Compound & Space group & Case & Theory & Remark & Total magnetic moment per atom [μ_B/atom] & measured \\
\hline
SrMnRhAs$_2$ & F222, No. 22 & - & DFT-PBEsol & - & 0.0 & - \\
rhombohedral bismuth iron oxide & - & +1% biaxial strain in the (10-10) plane & AM05 & - & 0.0 & BiFeO3 (perovskite): saturation moment per atom = 0.01 μB (in a saturating field, 5 K, weak ferromagnetism of canted antiferromagnet, epitaxial film, SQUID magnetometry) \\
Ir2Ni & P-3m1 & +1% uniaxial strain along [11-20] & HISS & - & 0.4 & - \\
Cr$_2$Pt$_3$ & I4/mmm, No. 139 & - & DFT (LDA) & doubtful & 0.0 & - \\
Tm$_2$In & P6$_3$/mmc, No. 194 & - & DFT-HSE06 & doubtful: the cells may be in different spin or electronic states, so their differences needn't come from the stated change & 1.0 & - \\
BaVNiP$_2$ & I$\bar{4}$m2, No. 119 & -0.8% biaxial strain in the (110) plane & mTASK & - & 0.2 & - \\
MnFeAl$_2$ & Fm$\bar{3}$m, No. 225 & - & DFT-PBEsol & - & 0.7 & MnFeAl2 (alloy, Pm-3m): saturation moment per atom = 0.4725 μB (5 K, vibrating sample magnetometry) \\
ThCr2Si2-type SmIr$_2$Si$_2$ & - & - & LDA+U & - & 1.2 & - \\
CoNi$_2$In$_3$ & P4/mmm, No. 123 & - & DFT-PBEsol & - & 0.1 & - \\
MgMn$_2$Se$_2$Te & Imm2, No. 44 & - & DFT (LDA) & not the ground state & 1.7 & - \\
ZrMoTiTe$_6$ & R3, No. 146 & - & rVV10 & - & 0.2 & - \\
Sr2LaFeO6 & Fm-3m & - & DFT-HSE06 & not the ground state & 0.3 & - \\
SbRuF$_6$ & R$\bar{3}$, No. 148 & - & DFT-PBEsol & - & 0.1 & - \\
Mn$_3$ZnC & Pm$\bar{3}$m, No. 221 & +2.4% biaxial strain in the (110) plane & DFT-HSE06 & - & 2.2 & unstrained Mn3ZnC (perovskite, Pm-3m): saturation moment per atom = 0.948 μB (printed per Mn atom) \\
Co$_4$Ni & Immm, No. 71 & - & DFT-HSE06 & doubtful: the cell isn't fully relaxed & 1.7 & - \\
CoPd3 & P4/mmm & +1% biaxial strain in the (001) plane & PBEsol+SOC & - & 0.7 & unstrained CoPd3 (alloy, Fm-3m): saturation moment per atom = 0.85 μB (magnetic induction) \\